Simulation summary

crystal	space group	system	functional	theoretical band gap [eV]	measured
BiSb3Te6	Pm, No. 6	two-dimensional structure, 1L nanosheet	r2SCAN+D4	1.0	bulk BiSb3Te6 (alloy, R-3m): band gap = 0.17 eV (FTIR absorption edge)
AlGa2PAs2	Imm2, No. 44	(100) surface, 6.0 Å thick	HSE06@PBE	1.0	-
perovskite strontium tin oxide	Pnma, No. 62	-	HSE06@PBE	3.1	optical gap = 3.88 eV (orthorhombic, powder, UV-Vis reflectance)
ordered Si0.5Ge0.5	C2/m, No. 12	-	HSE06@PBE	1.1	Si0.5Ge0.5 (alloy, amorphous): optical gap = 1.43 eV (film, hydrogenated a-Si,Ge:H, about 50 at.% Ge, magnetron sputtered, Tauc plot)
blue gold (AuIn2)	-	(110) surface, 4.6 Å thick	r²SCAN	0.0	bulk AuIn2 (Fm-3m): band gap = 0 eV (a metal, no gap)
Mg2SiGeO6	Cm, No. 8	-	HSE06@PBE	5.4	-
Ga2SeS	R3m	-	HSE06@PBE	1.8	-
ordered In0.5Ga0.5Se	P63mc, No. 186	-	PBE+D3(BJ)	0.4	-